Computed values

r2SCAN run on Nb2WMoSe8 (P1) finished: density of states within about 0.4 eV of the Fermi level = 0.481 states/eV per atom
mBEEF run on Ta2WCN2 (No. 1), oxygen dopant on a nitrogen site (ON) (site 2 of 2), 1 of 12 replaced finished: density of states within about 0.4 eV of the Fermi level = 0.199 states/eV per atom
r2SCAN run on ordered NbAs0.125P0.875 (No. 38), selenium dopant on a phosphorus site (SeP) (site 4 of 5), 1 of 14 replaced finished: lattice constant a = 3.357 Å, lattice constant b = 6.735 Å, lattice constant c = 23.02 Å, mean distance from the doped site to its 6 nearest neighbours = 2.597 Å, change in volume per atom = 0.613 %
r2SCAN+SOC run on MgZrAg (No. 129) finished: density of states within about 0.2 eV of the Fermi level = 0.338 states/eV per atom
HSE06 run on (010)-oriented wolframite-type NiWO4 surface, 16.9 Å thick (remark: not the ground state) finished: mean distance to the nearest neighbour = 1.845 Å, distance between the film's outermost nuclei = 16.26 Å, shortest distance between two atoms = 1.748 Å
MACE-MPA-0+D3(BJ) (machine-learned potential) run on Ca2CdI6 (No. 162), neutral calcium vacancy defect (VCa), vs. pure elements, 27 atoms/cell finished: defect formation energy = 6.3 eV
HSE03 run on ZrIrCu (Cmcm), (100) surface, 6.3 Å film finished: density of states within about 0.2 eV of the Fermi level = 0.510 states/eV per atom
r2SCAN0 run on Cu2HgSnS4 (I-42m), Cd substituting for Hg, 1 in 4 finished: calculated widest gap near the Fermi level = 1.575 eV, calculated gap between filled and empty levels = 1.575 eV; vs experiment: undoped Cu2HgSnS4 (I-42m): optical gap 0.9 eV (at an unstated temperature)
rev-vdW-DF2 run on CuBiSeTe (R-3m), sheet, 2 layers finished: calculated band gap = 0.3 eV
HSE06 run on BaGeAs2O8 (No. 12) finished: lattice constant a = 8.187 Å, lattice constant b = 5.315 Å, lattice constant c = 7.839 Å
PBEsol run on Hf3CoGa3 (C2/m), (100) surface, 9.3 Å film finished: surface energy = 2.1 J/m2
MACE-MPA-0 (machine-learned potential) run on Sc6SnPbS (No. 156) finished: shear modulus (Hill average) = 31.09 GPa, Young's modulus (Hill average) = 80.67 GPa, highest zone-centre vibration of the computed cell = 363.3 cm⁻¹, energy of mixing from Sc6Sn2S and Sc6Pb2S in the P-3m1 structure = 1.086 meV/atom, Poisson's ratio (Hill average) = 0.297, longitudinal speed of sound in a polycrystal = 4.589 km/s
PBEsol run on NiCuIn3 (No. 156), neutral antisite copper on the nickel sublattice (CuNi), 30-site supercell finished: density of states within about 0.4 eV of the Fermi level = 0.280 states/eV per atom
TASK run on TiSiO4 (No. 88) finished: calculated band gap = 3.2 eV
HSE06 run on (0001)-oriented VSn2 surface (No. 181), 4.9 Å thick (remark: doubtful: it includes the strain energy of another functional's geometry) finished: surface energy = 0.5 J/m2
AM05 run on MgLaPdSi2 (No. 119), neutral interstitial hydrogen atom (H_i), vs. pure elements, 25 atoms/cell (remark: doubtful: it includes the strain energy of another functional's geometry) finished: defect formation energy = 0.3 eV
LDA run on CaScAu4Al2 (No. 166), neutral calcium vacancy defect (VCa), vs. pure elements, 32 atoms/cell (remark: doubtful: it includes the strain energy of another functional's geometry) finished: defect formation energy = 3.9 eV
PBEsol run on ScZrTe (P4/nmm) finished: volume = 22 Å³/atom
HSE06 run on cubic V4GaSe8 finished: largest spin moment on one atom = 1.492 μB
LDA run on TiSi2 (No. 153), arsenic dopant on a titanium site (AsTi), 1 of 9 replaced (remark: doubtful: it includes the strain energy of another functional's geometry) finished: substitution energy = 3.9 eV
HSE06 run on Cd5ZnS5Se (No. 8), arsenic dopant on a sulfur site (AsS) (site 1 of 5), dopant: As, 20% (remark: doubtful) finished: calculated widest gap near the Fermi level = 0.354 eV
HSE06 run on Ti2OF5 (No. 44), scandium dopant on a titanium site (ScTi), 1 of 8 replaced (remark: doubtful: the cells may differ in a second way, such as a distortion that only some of them made, so their differences needn't come from the stated change) finished: density of states within about 0.4 eV of the Fermi level = 0.000 states/eV per atom, largest spin moment on one atom = 0.764 μB
GAM run on Sn5GeSe6 (C2/m), neutral Sn-on-Se antisite (site 1 of 2), 36-atom cell, from the pure elements (remark: doubtful: it includes the strain energy of another functional's geometry) finished: defect formation energy = 1.9 eV
BLYP run on CuHg2BSe4 (No. 82), cadmium dopant on a copper site (CdCu), 1 of 5 replaced (remark: doubtful: it includes the strain energy of another functional's geometry) finished: substitution energy = -0.4 eV